Simulation summary

[r²SCAN] V14OsSb (C2/m, no. 12) (remark: the magnetic order is undecided): site magnetic moment (max.) = 0.40 μ_B, volume magnetization μ_0M = 0.10 T, abs(P(E_F)) = 6 %
[r2SCAN+rVV10] CsMnAuTe2 (Cmme, no. 67): site magnetic moment (max.) = 4.28 μ_B, volume magnetization μ_0M = 0.00 T, energy of the lowest non-ferromagnetic order relative to the ferromagnetic state = -166 meV per magnetic atom
[r²SCAN] ZrTiNb8 (P4/mmm, no. 123): site magnetic moment (max.) = 0.69 μ_B, volume magnetization μ_0M = 0.00 T, abs(P(E_F)) = 0.0 %, energy of the lowest non-ferromagnetic order relative to the ferromagnetic state = -14.2 meV per magnetic atom
[r2SCAN+rVV10] CaMn2Sb2 (P-3m1, no. 164): site magnetic moment (max.) = 4.22 μ_B, volume magnetization μ_0M = 0.00 T [experiment: ordered moment = 3.4 μB (for Mn, neutron diffraction)]
[r²SCAN] Ti5Ru7Sb3 (R3m, no. 160) (remark: the magnetic order is undecided): site magnetic moment (max.) = 0.21 μ_B, volume magnetization μ_0M = 0.03 T, abs(P(E_F)) = 58 %, energy of the lowest non-ferromagnetic order relative to the ferromagnetic state = 0.8 meV per magnetic atom
[r²SCAN] florenskyite (TiFeP): site magnetic moment (max.) = 2.05 μ_B, volume magnetization μ_0M = 0.00 T, abs(P(E_F)) = 0.0 %, energy of the lowest non-ferromagnetic order relative to the ferromagnetic state = -52 meV per magnetic atom
[PBE] K2Au (Fm-3m, no. 225): site magnetic moment (max.) = 0.06 μ_B, volume magnetization μ_0M = 0.05 T, abs(P(E_F)) = 20 %, energy of the lowest non-ferromagnetic order relative to the ferromagnetic state = 17 meV per magnetic atom
[r2SCAN+U] Li3NiMoO5 (P-1, no. 2): site magnetic moment (max.) = 1.66 μ_B, volume magnetization μ_0M = 0.00 T, energy of the lowest non-ferromagnetic order relative to the ferromagnetic state = -8 meV per magnetic atom
[r²SCAN] Zr5Sb3 (P63/mcm): site magnetic moment (max.) = 0.22 μ_B, volume magnetization μ_0M = 0.09 T, abs(P(E_F)) = 23 %
[r²SCAN] Fe2IrZn (P4/mmm, no. 123): site magnetic moment (max.) = 3.06 μ_B, volume magnetization μ_0M = 0.00 T, abs(P(E_F)) = 0.0 %, energy of the lowest non-ferromagnetic order relative to the ferromagnetic state = -92 meV per magnetic atom
[r²SCAN] SrIr2 (Fd-3m, no. 227): site magnetic moment (max.) = 0.26 μ_B, volume magnetization μ_0M = 0.10 T, abs(P(E_F)) = 4 %, energy of the lowest non-ferromagnetic order relative to the ferromagnetic state = 6 meV per magnetic atom
[r²SCAN] YOsH6 (I-4m2, no. 119) (remark: the magnetic order is undecided): site magnetic moment (max.) = 0.36 μ_B, volume magnetization μ_0M = 0.14 T, abs(P(E_F)) = 100 %, energy of the lowest non-ferromagnetic order relative to the ferromagnetic state = 2 meV per magnetic atom
[r²SCAN] Gd3Rh2B2N3 (I4/mmm, no. 139) (remark: the magnetic order is undecided): site magnetic moment (max.) = 6.91 μ_B, volume magnetization μ_0M = 0.00 T, abs(P(E_F)) = 0.0 %, energy of the lowest non-ferromagnetic order relative to the ferromagnetic state = -1 meV per magnetic atom
[r2SCAN+rVV10] Mn3As2 (Ibam, no. 72): site magnetic moment (max.) = 3.97 μ_B, volume magnetization μ_0M = 0.00 T, energy of the lowest non-ferromagnetic order relative to the ferromagnetic state = -434 meV per magnetic atom [experiment: Mn3As2 (C2/m): ordered moment = 4.48 μB (for Mn, give or take 0.13, the largest of four Mn sites, at 3 K, by neutron diffraction, on a powder), net moment = 0.198 μB/atom (in a field of 10 kOe, at a low temperature, by magnetometry, on a powder)]
[r²SCAN] Ti3Os (Fm-3m, no. 225): site magnetic moment (max.) = 1.21 μ_B, volume magnetization μ_0M = 0.51 T, abs(P(E_F)) = 8 %, energy of the lowest non-ferromagnetic order relative to the ferromagnetic state = 28 meV per magnetic atom
[r2SCAN+rVV10] NiTeO4 (P21/c): site magnetic moment (max.) = 1.64 μ_B, volume magnetization μ_0M = 0.00 T, energy of the lowest non-ferromagnetic order relative to the ferromagnetic state = -32 meV per magnetic atom
[PBE] full-Heusler Mn2CrAl: site magnetic moment (max.) = 0.99 μ_B, volume magnetization μ_0M = 0.26 T, abs(P(E_F)) = 87 %
[r²SCAN] Nb6CoGe (Pm-3): site magnetic moment (max.) = 1.67 μ_B, volume magnetization μ_0M = 0.00 T, abs(P(E_F)) = 0.0 %, energy of the lowest non-ferromagnetic order relative to the ferromagnetic state = -8 meV per magnetic atom
[PBEsol] MgFe2B2 (I4/mmm): site magnetic moment (max.) = 1.26 μ_B, volume magnetization μ_0M = 0.00 T, abs(P(E_F)) = 0.0 %, energy of the lowest non-ferromagnetic order relative to the ferromagnetic state = -17 meV per magnetic atom
[r²SCAN] ScRh3H3 (R3m, no. 160) (remark: the magnetic order is undecided): site magnetic moment (max.) = 0.11 μ_B, volume magnetization μ_0M = 0.07 T, abs(P(E_F)) = 5 %, energy of the lowest non-ferromagnetic order relative to the ferromagnetic state = 2 meV per magnetic atom
[r²SCAN] Y2Ru3Ga (R-3m, no. 166) (remark: the magnetic order is undecided): site magnetic moment (max.) = 0.85 μ_B, volume magnetization μ_0M = 0.22 T, abs(P(E_F)) = 15 %, energy of the lowest non-ferromagnetic order relative to the ferromagnetic state = 3.2 meV per magnetic atom
[r²SCAN] CoNi2BeSi2 (P-3m1): site magnetic moment (max.) = 0.79 μ_B, volume magnetization μ_0M = 0.00 T, abs(P(E_F)) = 0.0 %, energy of the lowest non-ferromagnetic order relative to the ferromagnetic state = -49 meV per magnetic atom
[r²SCAN] In2VO5 (Pnma, no. 62) (remark: the magnetic order is undecided): site magnetic moment (max.) = 0.77 μ_B, volume magnetization μ_0M = 0.12 T, abs(P(E_F)) = 100 %, energy of the lowest non-ferromagnetic order relative to the ferromagnetic state = 4 meV per magnetic atom
[r2SCAN+rVV10] Cs2MgMnCl6 (Fm-3m, no. 225): site magnetic moment (max.) = 4.45 μ_B, volume magnetization μ_0M = 0.00 T, energy of the lowest non-ferromagnetic order relative to the ferromagnetic state = -4 meV per magnetic atom
[r2SCAN+rVV10] CrAsS (Pmn2_1, no. 31): site magnetic moment (max.) = 2.78 μ_B, volume magnetization μ_0M = 0.66 T, energy of the lowest non-ferromagnetic order relative to the ferromagnetic state = 6 meV per magnetic atom
[r2SCAN+rVV10] Ba3TcN3 (P6_3/m, no. 176): site magnetic moment (max.) = 0.28 μ_B, volume magnetization μ_0M = 0.00 T, abs(P(E_F)) = 0.0 %, energy of the lowest non-ferromagnetic order relative to the ferromagnetic state = -22 meV per magnetic atom
[r²SCAN] Ba2BiPtO6 (Fm-3m, no. 225): site magnetic moment (max.) = 0.21 μ_B, volume magnetization μ_0M = 0.05 T, abs(P(E_F)) = 65 %, energy of the lowest non-ferromagnetic order relative to the ferromagnetic state = 13 meV per magnetic atom
[r²SCAN] Y3Th (Pm-3m, no. 221) (remark: the magnetic order is undecided): site magnetic moment (max.) = 0.11 μ_B, volume magnetization μ_0M = 0.05 T, abs(P(E_F)) = 17 %, energy of the lowest non-ferromagnetic order relative to the ferromagnetic state = 0.0 meV per magnetic atom
[r2SCAN+rVV10] MnO(H2AsO4)(OH) (P2_1, no. 4) (remark: the magnetic order is undecided): site magnetic moment (max.) = 2.49 μ_B, volume magnetization μ_0M = 0.33 T, energy of the lowest non-ferromagnetic order relative to the ferromagnetic state = 0.0 meV per magnetic atom
[r²SCAN] CsNi3TlSe2 (R-3m, no. 166): site magnetic moment (max.) = 0.51 μ_B, volume magnetization μ_0M = 0.00 T, abs(P(E_F)) = 54 %, energy of the lowest non-ferromagnetic order relative to the ferromagnetic state = -34 meV per magnetic atom
[r²SCAN] Sr2MgGe2 (P4/mbm, no. 127): site magnetic moment (max.) = 0.05 μ_B, volume magnetization μ_0M = 0.04 T, abs(P(E_F)) = 21 %
[r²SCAN] Ba4AgPbP (P4/mmm, no. 123): site magnetic moment (max.) = 0.04 μ_B, volume magnetization μ_0M = 0.01 T, abs(P(E_F)) = 29 %